Formula; Symmetry; System; measured; Method; Result
monoclinic In4TeSeS2; Pm, monoclinic; -; -; DFT-PBEsol; "a-axis lattice constant 4.601 angstrom; b-axis lattice constant 4.111 angstrom; c-axis lattice parameter 10.98 angstrom; mass density 5.835 g/cm3; average nearest-neighbor distance 2.600 angstrom; conventional unit cell angle β 90.53 °"
tetragonal PtAu; P4/mmm, tetragonal; ε_biax = +0.5% in the (110) plane; -; DFT-PBEsol; "a-axis lattice constant 2.808 angstrom; c-axis lattice parameter 4.052 angstrom; mass density 20.38 g/cm3; average nearest-neighbor distance 2.808 angstrom; shortest Au–neighbor distance in the first coordination shell 2.808 angstrom; maximum first-shell bond length around gold 2.846 angstrom"
orthorhombic Ni3Zn3GaSb; Amm2, orthorhombic; ε_biax = -1.2% in the (001) plane; -; DFT-PBEsol; "a-axis lattice constant 4.175 angstrom; b-axis lattice constant 5.352 angstrom; c-axis lattice parameter 9.610 angstrom; mass density 8.720 g/cm3; average nearest-neighbor distance 2.495 angstrom; shortest Ga–neighbor distance in the first coordination shell 2.464 angstrom"
trigonal Hf2SSeTe2; P3m1, trigonal; -; -; PBE+D3(BJ); "a-axis lattice constant 3.760 angstrom; c-axis lattice parameter 25.21 angstrom; mass density 7.779 g/cm3; average nearest-neighbor distance 2.707 angstrom"
ScAlO3; C2/m; -; ScAlO3 (perovskite, Pnma): density 4.28 g/cm³; DFT-PBE; "a-axis lattice constant 11.04 angstrom; b-axis lattice constant 3.023 angstrom; c-axis lattice parameter 6.636 angstrom; mass density 3.733 g/cm3; average nearest-neighbor distance 1.928 angstrom; conventional unit cell angle β 105.4 °"
tetragonal HfSnGe2O8; I-4, tetragonal; +0.8% [001] uniaxial strain; -; DFT-PBEsol; "a-axis lattice constant 4.825 angstrom; c-axis lattice parameter 10.67 angstrom; mass density 7.627 g/cm3; average nearest-neighbor distance 1.837 angstrom; shortest Hf–neighbor distance in the first coordination shell 2.094 angstrom; maximum first-shell bond length around hafnium 2.268 angstrom"
orthorhombic magnesium germanium nitride; Pna2_1, orthorhombic; -1.5% [001] uniaxial strain; "MgGeN2 (wurtzite-derived orthorhombic, Pna21): a = 5.494, b = 6.611, c = 5.166 Å (powder, on the paper's own axes); unstrained MgGeN2 (Pna21): density 4.41 g/cm³ (X-ray density, X-ray powder diffraction)"; DFT-PBEsol; "a-axis lattice constant 5.511 angstrom; b-axis lattice constant 6.652 angstrom; c-axis lattice parameter 5.096 angstrom; mass density 4.442 g/cm3; average nearest-neighbor distance 1.910 angstrom; shortest Ge–neighbor distance in the first coordination shell 1.849 angstrom"
monoclinic TaMoN2; C2/m, monoclinic; -2.4% [010] uniaxial strain; -; DFT-PBE; "a-axis lattice constant 12.66 angstrom; b-axis lattice constant 2.840 angstrom; c-axis lattice parameter 7.697 angstrom; mass density 12.17 g/cm3; average nearest-neighbor distance 2.188 angstrom; shortest Ta–neighbor distance in the first coordination shell 2.180 angstrom"
PtNi3Si4; Pm; -1.5% uniaxial strain along [010]; -; DFT-PBE; "a-axis lattice constant 5.305 angstrom; b-axis lattice constant 3.385 angstrom; c-axis lattice parameter 5.795 angstrom; mass density 7.716 g/cm3; average nearest-neighbor distance 2.322 angstrom; shortest Pt–neighbor distance in the first coordination shell 2.387 angstrom"
orthorhombic Hf3ZrTiN5; Imm2, orthorhombic; ε_biax = -1.5% in the (001) plane; -; DFT-r2SCAN; "a-axis lattice constant 3.123 angstrom; b-axis lattice constant 4.419 angstrom; c-axis lattice parameter 16.03 angstrom; mass density 11.18 g/cm3; average nearest-neighbor distance 2.201 angstrom; shortest Zr–neighbor distance in the first coordination shell 2.209 angstrom"
trigonal Ge2SbAlTe5; P3m1, trigonal; -; -; rVV10; "a-axis lattice constant 4.259 angstrom; c-axis lattice parameter 17.07 angstrom; mass density 5.771 g/cm3; average nearest-neighbor distance 2.948 angstrom; shortest Al–neighbor distance in the first coordination shell 2.833 angstrom; maximum first-shell bond length around aluminum 3.007 angstrom"
tetragonal scandium niobate; P-4m2, tetragonal; external pressure of 6 GPa; -; DFT-PBEsol; "a-axis lattice constant 3.456 angstrom; c-axis lattice parameter 5.079 angstrom; mass density 5.526 g/cm3; average nearest-neighbor distance 2.000 angstrom; shortest O–neighbor distance in the first coordination shell 1.965 angstrom; maximum first-shell bond length around oxygen 2.034 angstrom"